Relaxed structures from a DFT study of B on P's site in AlP (F-43m)

They can include metastable forms and reference structures, such as a clean host or a free molecule. Learned potentials proposed many of the starting structures, and made any amorphous part.

A periodic cell (Al27BP26, charge +2), relaxed in r2SCAN with forces of up to 0.22 eV/Å left:
54
Lattice="-8.2175 0 8.2175 0 8.2175 8.2175 -8.2175 8.2175 0" pbc="T T T"
Al -5.499 5.497 0.007
Al -10.908 8.198 2.807
Al -3.169 5.901 2.956
Al -7.974 10.777 3.254
P -4.113 4.109 4.047
P -6.936 6.961 4.056
P -9.605 9.497 4.328
Al -5.498 5.566 5.358
Al -2.771 2.788 5.536
Al -10.911 5.444 5.544
Al -0.047 5.495 5.533
Al -8.215 8.137 5.674
Al -5.368 10.96 5.666
P -6.837 4.117 6.646
P -4.132 6.853 6.798
P -12.391 9.574 6.863
P -6.817 9.575 6.948
P -9.612 12.333 6.891
P -9.584 6.722 7.051
Al -8.18 0.101 8.145
Al -5.577 2.782 8.133
Al -8.015 5.382 8.23
Al -2.777 5.508 8.196
Al -8.225 10.959 8.249
Al -10.988 8.244 8.253
Al -5.418 8.2 8.262
P -8.639 3.167 9.371
B -15.578 9.887 9.461
P -6.792 6.805 9.648
P -12.601 7.106 9.579
P -9.613 9.6 9.596
P -4.004 9.581 9.624
P -12.411 12.299 9.575
P -6.859 12.351 9.582
P -9.588 15.119 9.557
Al -14.109 8.629 10.832
Al -8.219 8.221 10.906
Al -11.005 10.961 10.945
Al -5.475 10.956 10.882
Al -8.245 13.73 10.92
Al -13.655 13.68 11.045
P -6.814 9.568 12.248
P -9.585 6.825 12.255
P -12.444 9.636 12.285
P -9.621 12.354 12.274
P -12.265 15.038 12.389
P -14.945 12.374 12.554
Al -8.238 10.932 13.547
Al -11.042 8.2 13.576
Al -5.485 8.198 13.658
P -9.584 9.492 14.847
P -15.072 15.084 15.054
P -12.175 12.326 15.253
Al -10.767 10.775 16.387

A periodic cell (Al27BP26, charge +2), relaxed in r2SCAN with forces of up to 0.16 eV/Å left:
54
Lattice="-8.2175 0 8.2175 0 8.2175 8.2175 -8.2175 8.2175 0" pbc="T T T"
Al -5.49 5.507 0.019
Al -8.199 5.509 2.731
Al -8.215 10.846 2.716
Al -2.75 5.471 2.764
P -4.119 4.088 4.114
P -6.831 6.866 4.102
P -9.606 9.515 4.133
Al -2.744 2.757 5.484
Al -5.471 5.469 5.489
Al -0.024 5.471 5.495
Al -8.21 8.189 5.515
Al -2.747 8.194 5.49
Al -5.483 10.944 5.512
P -12.321 9.513 6.845
P -6.873 4.06 6.864
P -9.591 6.809 6.863
P -4.115 6.829 6.864
P -6.853 9.567 6.868
P -9.585 12.302 6.865
Al -8.18 0.199 8.216
Al -8.232 5.451 8.243
Al -2.739 5.472 8.208
Al -10.934 8.196 8.248
Al -5.494 8.198 8.233
Al -13.703 10.89 8.179
Al -8.206 10.947 8.24
Al -2.777 10.954 8.221
P -9.586 4.047 9.598
P -6.86 6.818 9.594
P -12.338 6.862 9.611
P -9.58 9.578 9.599
P -4.127 9.569 9.587
P -12.359 12.26 9.609
P -6.846 12.33 9.593
P -9.552 15.112 9.581
B -15.124 9.437 9.704
Al -13.718 8.373 10.948
Al -8.22 8.203 10.958
Al -2.776 8.199 10.953
Al -10.933 10.946 10.978
Al -5.49 10.948 10.95
Al -13.728 13.665 10.963
P -9.586 6.828 12.332
P -6.859 9.579 12.315
P -15.076 12.258 12.319
P -9.582 12.355 12.31
P -12.344 15.023 12.318
P -12.297 9.597 12.363
Al -5.497 8.2 13.662
Al -8.238 10.957 13.662
Al -10.967 13.689 13.701
P -9.622 9.611 15.033
P -12.345 12.338 15.077
P -15.074 15.09 15.08

A periodic cell (Al27BP26, charge +1, atomic moments summing to 0.5 μB), relaxed in r2SCAN with forces of up to 0.23 eV/Å left:
54
Lattice="-8.2175 0 8.2175 0 8.2175 8.2175 -8.2175 8.2175 0" pbc="T T T"
Al -8.182 5.498 2.712
Al -0.178 2.932 2.915
P -4.09 4.099 4.085
P -6.803 6.868 4.068
P -9.581 9.537 4.112
Al -2.744 2.767 5.489
Al -5.449 5.48 5.452
Al -8.151 8.197 5.477
P -6.828 4.092 6.822
P -9.556 6.844 6.815
P -4.079 6.834 6.831
P -12.32 9.535 6.848
P -6.815 9.588 6.838
P -9.558 12.316 6.84
Al -8.145 0.105 8.172
Al -13.666 5.466 8.211
Al -8.169 5.49 8.174
Al -10.903 8.197 8.21
Al -5.449 8.203 8.193
Al -13.742 10.905 8.217
Al -8.185 10.947 8.211
Al -10.923 13.697 8.199
B -14.778 9.276 9.367
P -9.571 4.112 9.519
P -9.524 15.11 9.547
P -12.285 6.839 9.557
P -6.822 6.845 9.562
P -9.557 9.585 9.571
P -4.095 9.585 9.561
P -12.325 12.291 9.561
P -6.826 12.327 9.572
Al -5.443 5.482 10.912
Al -8.189 8.213 10.931
Al -2.734 8.199 10.906
Al -13.657 8.289 10.903
Al -5.464 10.948 10.931
Al -10.92 10.955 10.939
Al -10.94 5.48 10.954
P -9.553 6.84 12.301
P -12.27 9.588 12.317
P -6.83 9.587 12.299
P -15 12.324 12.324
P -9.556 12.344 12.29
P -12.298 15.055 12.296
Al -5.463 8.203 13.645
Al -8.211 5.488 13.697
Al -10.928 8.197 13.678
Al -13.64 10.924 13.697
Al -8.202 10.96 13.656
Al -10.925 13.689 13.667
P -9.577 9.601 15.019
P -12.301 12.337 15.041
P -15.012 15.064 15.048
Al -10.959 10.933 16.392

A periodic cell (Al27BP26, charge +1, atomic moments summing to 0.5 μB), relaxed in r2SCAN with forces of up to 0.22 eV/Å left:
54
Lattice="-8.2175 0 8.2175 0 8.2175 8.2175 -8.2175 8.2175 0" pbc="T T T"
Al -2.556 2.557 -0.001
Al -5.499 5.497 0.007
Al -10.915 8.187 2.801
Al -3.163 5.903 2.947
Al -7.987 10.765 3.211
P -4.103 4.106 4.034
P -6.922 6.963 4.052
P -9.609 9.497 4.311
Al -5.49 5.558 5.36
Al -2.764 2.778 5.531
Al -0.035 5.499 5.53
Al -10.91 5.441 5.555
Al -8.223 8.125 5.659
Al -5.374 10.962 5.656
P -6.801 4.111 6.659
P -4.124 6.854 6.8
P -12.374 9.591 6.858
P -6.826 9.572 6.936
P -9.607 12.343 6.88
P -9.571 6.717 7.05
Al -8.161 0.139 8.18
Al -5.627 2.707 8.187
Al -8.03 5.317 8.244
Al -2.772 5.502 8.211
Al -10.985 8.239 8.238
Al -8.228 10.961 8.242
Al -5.439 8.185 8.259
P -8.694 3.21 9.382
B -15.5 9.951 9.414
P -9.576 15.131 9.546
P -6.806 6.79 9.635
P -12.598 7.112 9.576
P -9.613 9.601 9.594
P -4.034 9.56 9.623
P -12.406 12.303 9.556
P -6.864 12.353 9.585
Al -14.128 8.653 10.815
Al -8.212 8.22 10.9
Al -5.484 10.947 10.886
Al -11.006 10.978 10.943
Al -8.252 13.737 10.931
Al -13.656 13.667 11.03
P -9.586 6.834 12.256
P -12.44 9.641 12.277
P -6.819 9.565 12.26
P -9.612 12.35 12.287
P -12.272 15.029 12.39
P -14.956 12.365 12.538
Al -11.036 8.215 13.584
Al -8.223 10.94 13.576
Al -5.472 8.203 13.671
P -9.589 9.507 14.871
P -15.071 15.097 15.063
P -12.182 12.314 15.256

A periodic cell (Al27BP26, charge +1, atomic moments summing to 0.4 μB), relaxed in r2SCAN with forces of up to 0.23 eV/Å left:
54
Lattice="-8.2175 0 8.2175 0 8.2175 8.2175 -8.2175 8.2175 0" pbc="T T T"
Al -8.206 5.516 2.733
P -4.107 4.102 4.106
P -6.823 6.868 4.096
P -9.573 9.55 4.099
Al -2.737 2.76 5.478
Al -10.955 5.492 5.477
Al -5.474 5.478 5.481
Al -8.199 8.209 5.488
Al -2.735 8.211 5.479
P -6.849 4.073 6.864
P -9.581 6.84 6.854
P -4.106 6.835 6.852
P -12.336 9.55 6.857
P -6.842 9.588 6.853
P -9.58 12.317 6.85
Al -13.699 5.515 8.227
Al -8.214 5.47 8.219
Al -2.734 5.479 8.214
Al -10.948 8.211 8.234
Al -5.476 8.216 8.217
Al -8.206 10.96 8.227
Al -8.153 0.195 8.262
Al -13.793 10.852 8.28
P -9.56 4.068 9.587
P -6.846 6.841 9.584
P -12.341 6.873 9.61
B -15.043 9.503 9.605
P -9.58 9.587 9.59
P -4.111 9.588 9.581
P -12.357 12.279 9.581
P -6.844 12.338 9.588
P -9.559 15.102 9.567
Al -2.746 8.214 10.943
Al -13.752 8.389 10.913
Al -16.356 10.852 10.872
Al -5.48 10.961 10.95
Al -10.952 5.479 10.957
Al -8.214 8.215 10.954
Al -10.947 10.965 10.964
Al -13.698 13.686 10.951
P -9.58 6.835 12.325
P -12.303 9.598 12.347
P -6.851 9.589 12.317
P -15.063 12.282 12.301
P -9.582 12.352 12.314
P -12.331 15.055 12.315
Al -8.215 5.48 13.696
Al -5.488 8.213 13.68
Al -13.682 10.965 13.707
Al -8.227 10.97 13.678
P -9.604 9.605 15.044
P -12.332 12.352 15.071
P -15.079 15.098 15.084
Al -10.967 10.97 16.425

A periodic cell (Al64BP63, charge +1, atomic moments summing to 0.5 μB), relaxed in r2SCAN:
128
Lattice="-10.9567 0 10.9567 0 10.9567 10.9567 -10.9567 10.9567 0" pbc="T T T"
Al -8.214 8.222 0.012
Al -8.223 5.483 2.744
Al -10.947 8.245 2.738
Al -2.759 5.489 2.755
Al -5.48 8.216 2.761
Al -0.214 2.947 2.956
P -4.112 4.102 4.114
P -6.849 6.844 4.119
P -9.568 9.61 4.103
P -12.333 12.281 4.124
Al -2.758 2.751 5.505
Al -10.957 5.489 5.469
Al -5.486 5.478 5.492
Al -13.693 8.221 5.475
Al -8.211 8.225 5.484
Al -2.744 8.212 5.49
Al -10.923 10.938 5.506
Al -5.469 10.949 5.496
Al -8.193 13.669 5.514
Al -10.968 16.446 5.504
P -6.858 4.102 6.857
P -9.59 6.85 6.85
P -4.112 6.841 6.859
P -12.328 9.591 6.851
P -6.845 9.586 6.86
P -15.079 12.316 6.865
P -9.586 12.329 6.87
P -12.326 15.06 6.86
Al -5.497 2.753 8.239
Al -8.221 5.476 8.223
Al -16.433 8.216 8.216
Al -10.955 8.219 8.22
Al -5.482 8.212 8.229
Al -0.016 8.224 8.23
Al -13.69 10.954 8.232
Al -8.212 10.95 8.233
Al -2.75 10.952 8.213
Al -10.955 13.696 8.241
Al -5.48 13.693 8.221
Al -13.702 16.436 8.234
Al -8.216 16.436 8.232
P -9.608 4.093 9.597
P -6.856 6.839 9.597
P -12.332 6.851 9.588
P -15.065 9.583 9.589
P -9.594 9.589 9.594
P -4.111 9.59 9.593
P -17.831 12.287 9.612
P -12.329 12.328 9.597
P -6.853 12.334 9.594
P -15.071 15.057 9.601
P -9.588 15.073 9.597
P -12.327 17.805 9.598
Al -10.913 0.111 10.942
Al -10.943 5.505 10.946
Al -2.774 13.678 10.937
Al -8.29 2.687 10.971
Al -13.695 8.219 10.963
Al -8.217 8.225 10.957
Al -2.729 8.235 10.957
Al -16.424 10.941 10.976
Al -10.958 10.959 10.966
Al -5.491 10.952 10.955
Al -13.695 13.693 10.972
Al -8.222 13.699 10.966
Al -16.449 16.422 10.96
Al -10.955 16.439 10.97
Al -5.487 16.438 10.96
B -20.287 12.007 12.127
P -12.337 4.11 12.29
P -15.069 6.848 12.329
P -9.592 6.859 12.331
P -17.802 9.588 12.338
P -12.33 9.587 12.332
P -6.854 9.589 12.334
P -15.068 12.326 12.336
P -9.59 12.329 12.331
P -4.126 12.331 12.326
P -17.846 15.024 12.332
P -12.325 15.068 12.332
P -6.853 15.074 12.33
P -15.067 17.808 12.33
P -9.588 17.817 12.333
P -12.289 20.595 12.313
Al -8.209 5.497 13.677
Al -10.961 8.226 13.702
Al -5.481 8.22 13.697
Al -2.76 10.947 13.667
Al -19.177 11.032 13.676
Al -13.696 10.956 13.704
Al -8.225 10.959 13.699
Al -16.433 13.693 13.708
Al -10.958 13.697 13.7
Al -5.496 13.698 13.697
Al -13.689 16.442 13.697
P -12.325 6.84 15.069
P -15.061 9.584 15.075
P -9.591 9.588 15.07
P -17.786 12.328 15.09
P -12.327 12.327 15.068
P -6.854 12.329 15.068
P -20.503 15.065 15.082
P -15.064 15.075 15.062
P -9.59 15.069 15.067
P -17.808 17.804 15.066
P -12.321 17.825 15.057
P -15.065 20.55 15.064
Al -8.223 8.217 16.432
Al -10.962 10.957 16.436
Al -5.488 10.956 16.429
Al -13.699 13.697 16.43
Al -8.227 13.696 16.435
Al -16.432 16.436 16.434
P -12.328 9.586 17.808
P -15.064 12.333 17.808
P -9.594 12.328 17.805
P -17.803 15.076 17.813
P -12.333 15.079 17.79
P -20.542 17.808 17.817
P -15.064 17.809 17.8
P -17.803 20.537 17.798
Al -8.226 10.943 19.155
Al -10.974 13.704 19.153
Al -13.697 16.438 19.169
P -12.343 12.343 20.524
P -15.073 15.078 20.543
P -17.804 17.815 20.548
P -20.536 20.558 20.556

A periodic cell (Al27BP26, charge +1, net moment 1 μB), relaxed in HSE06 with forces of up to 0.11 eV/Å left:
54
Lattice="-8.2175 0 8.2175 0 8.2175 8.2175 -8.2175 8.2175 0" pbc="T T T"
Al -8.178 5.504 2.705
Al -0.232 2.994 2.983
P -4.086 4.098 4.096
P -6.801 6.865 4.074
P -9.58 9.532 4.117
Al -5.449 5.481 5.457
Al -8.149 8.19 5.483
Al -10.965 10.964 5.498
P -6.837 4.1 6.819
P -9.56 6.84 6.819
P -4.081 6.839 6.833
P -6.82 9.59 6.843
P -9.562 12.317 6.837
P -12.326 9.527 6.85
Al -8.153 0.087 8.158
Al -5.501 2.713 8.182
Al -13.661 5.471 8.201
Al -8.172 5.492 8.184
Al -10.906 8.192 8.215
Al -5.449 8.207 8.195
Al -8.186 10.953 8.215
Al -10.926 13.697 8.198
B -14.751 9.222 9.336
P -9.58 4.112 9.522
P -9.527 15.107 9.544
P -12.293 6.841 9.564
P -6.823 6.85 9.566
P -9.56 9.587 9.571
P -4.091 9.589 9.559
P -12.326 12.295 9.56
P -6.818 12.337 9.566
Al -5.442 5.485 10.91
Al -8.19 8.216 10.934
Al -2.73 8.199 10.897
Al -13.65 8.265 10.921
Al -10.928 10.953 10.937
Al -5.457 10.955 10.928
Al -10.948 5.48 10.953
P -9.554 6.836 12.302
P -12.275 9.584 12.316
P -6.822 9.591 12.295
P -14.992 12.335 12.336
P -9.55 12.341 12.274
P -12.293 15.056 12.289
Al -5.462 8.196 13.639
Al -8.202 10.96 13.646
Al -10.928 8.194 13.676
Al -13.641 10.918 13.702
Al -16.422 13.709 13.704
Al -10.918 13.685 13.655
P -9.569 9.597 15.015
P -12.295 12.339 15.035
P -15.02 15.072 15.05
Al -10.956 10.928 16.386

A periodic cell (Al27BP26, charge +2), relaxed in HSE06 with forces of up to 0.13 eV/Å left:
54
Lattice="-8.2175 0 8.2175 0 8.2175 8.2175 -8.2175 8.2175 0" pbc="T T T"
Al -10.922 8.187 2.8
Al -3.187 5.922 2.942
Al -8.011 10.843 3.268
P -4.103 4.105 4.029
P -6.94 6.959 4.051
P -9.584 9.47 4.314
Al -5.49 5.575 5.33
Al -2.721 2.794 5.491
Al -0.04 5.514 5.535
Al -10.913 5.429 5.574
Al -8.215 8.106 5.687
Al -5.372 10.953 5.661
P -6.829 4.134 6.632
P -4.137 6.85 6.793
P -12.32 9.554 6.822
P -6.824 9.568 6.935
P -9.601 12.346 6.881
P -9.571 6.695 7.078
Al -5.254 3.012 7.925
Al -8.228 0.065 8.166
Al -2.75 5.533 8.195
Al -2.58 10.751 8.19
Al -8.219 10.961 8.239
Al -5.505 13.706 8.228
Al -8.009 5.329 8.271
Al -10.962 8.225 8.277
Al -5.435 8.19 8.258
P -8.707 3.152 9.364
B -15.752 9.815 9.519
P -6.803 6.802 9.647
P -12.628 7.128 9.565
P -9.602 9.61 9.601
P -4.035 9.56 9.627
P -12.34 12.35 9.608
P -6.87 12.354 9.589
P -9.593 15.103 9.57
Al -14.157 8.616 10.838
Al -8.219 8.221 10.911
Al -5.486 10.949 10.879
Al -8.257 13.715 10.943
Al -10.987 10.944 10.975
Al -13.656 13.706 11.046
P -9.594 6.827 12.251
P -12.473 9.629 12.264
P -6.819 9.568 12.262
P -9.615 12.341 12.306
P -12.257 15.036 12.409
P -14.932 12.399 12.555
Al -11.062 8.203 13.562
Al -8.243 10.903 13.574
Al -5.495 8.196 13.66
P -9.61 9.473 14.86
P -15.07 15.098 15.069
P -12.194 12.31 15.258

A periodic cell (Al27BP26, charge +1, net moment 1 μB), relaxed in DD-RSH-CAM with forces of up to 0.11 eV/Å left:
54
Lattice="-8.2175 0 8.2175 0 8.2175 8.2175 -8.2175 8.2175 0" pbc="T T T"
Al -8.179 5.504 2.705
Al -0.233 2.995 2.983
P -4.086 4.099 4.096
P -6.802 6.865 4.074
P -9.58 9.531 4.117
Al -5.449 5.481 5.457
Al -8.149 8.19 5.483
Al -10.965 10.965 5.498
P -6.838 4.101 6.818
P -9.56 6.84 6.818
P -4.081 6.839 6.833
P -12.325 9.527 6.849
P -6.82 9.59 6.843
P -9.562 12.318 6.837
Al -8.155 0.086 8.156
Al -5.5 2.715 8.18
Al -13.661 5.47 8.201
Al -8.172 5.492 8.184
Al -10.906 8.192 8.215
Al -5.45 8.206 8.195
Al -8.186 10.953 8.215
Al -10.925 13.697 8.198
B -14.749 9.22 9.336
P -9.581 4.113 9.52
P -9.528 15.108 9.545
P -12.293 6.841 9.564
P -6.823 6.85 9.566
P -9.56 9.587 9.571
P -4.091 9.589 9.559
P -12.326 12.296 9.56
P -6.819 12.337 9.567
Al -5.443 5.485 10.91
Al -8.19 8.216 10.934
Al -2.73 8.199 10.897
Al -13.647 8.263 10.924
Al -10.928 10.953 10.937
Al -5.457 10.955 10.928
Al -10.948 5.48 10.953
P -9.554 6.836 12.302
P -12.274 9.584 12.316
P -6.822 9.591 12.295
P -14.991 12.335 12.337
P -9.55 12.341 12.274
P -12.294 15.057 12.289
Al -5.462 8.196 13.639
Al -8.202 10.96 13.647
Al -10.928 8.194 13.676
Al -13.641 10.917 13.702
Al -16.422 13.709 13.704
Al -10.918 13.685 13.655
P -9.57 9.598 15.014
P -12.295 12.339 15.034
P -15.019 15.071 15.049
Al -10.957 10.928 16.386

A periodic cell (Al27BP26, charge +2), relaxed in DD-RSH-CAM with forces of up to 0.21 eV/Å left:
54
Lattice="-8.2175 0 8.2175 0 8.2175 8.2175 -8.2175 8.2175 0" pbc="T T T"
Al -5.499 5.487 0.013
Al -10.925 8.189 2.804
Al -3.176 5.913 2.944
Al -8.016 10.844 3.264
P -4.104 4.105 4.031
P -6.944 6.954 4.051
P -9.586 9.474 4.314
Al -5.491 5.579 5.331
Al -2.726 2.793 5.496
Al -0.036 5.506 5.536
Al -10.92 5.433 5.566
Al -8.215 8.111 5.684
Al -5.366 10.949 5.659
P -6.835 4.141 6.63
P -4.132 6.846 6.797
P -12.327 9.562 6.831
P -6.827 9.574 6.935
P -9.601 12.342 6.883
P -9.576 6.7 7.069
Al -5.274 3.012 7.937
Al -2.748 5.527 8.2
Al -2.572 10.753 8.19
Al -8.222 10.961 8.244
Al -8.009 5.348 8.262
Al -10.967 8.226 8.275
Al -5.431 8.196 8.251
P -8.691 3.151 9.353
B -15.754 9.812 9.498
P -6.798 6.81 9.645
P -12.621 7.123 9.572
P -9.607 9.608 9.602
P -4.032 9.56 9.626
P -12.346 12.351 9.609
P -6.867 12.352 9.59
P -9.598 15.104 9.571
Al -14.152 8.612 10.844
Al -8.221 8.22 10.909
Al -5.482 10.948 10.88
Al -8.259 13.713 10.938
Al -10.986 10.95 10.973
Al -13.66 13.708 11.047
P -9.588 6.825 12.253
P -12.464 9.627 12.262
P -6.818 9.566 12.258
P -9.613 12.342 12.31
P -12.268 15.043 12.41
P -14.93 12.392 12.555
Al -11.06 8.199 13.565
Al -8.242 10.9 13.575
Al -5.5 8.202 13.667
P -9.608 9.469 14.859
P -15.069 15.09 15.071
P -12.19 12.31 15.257
Al -8.228 8.275 16.386
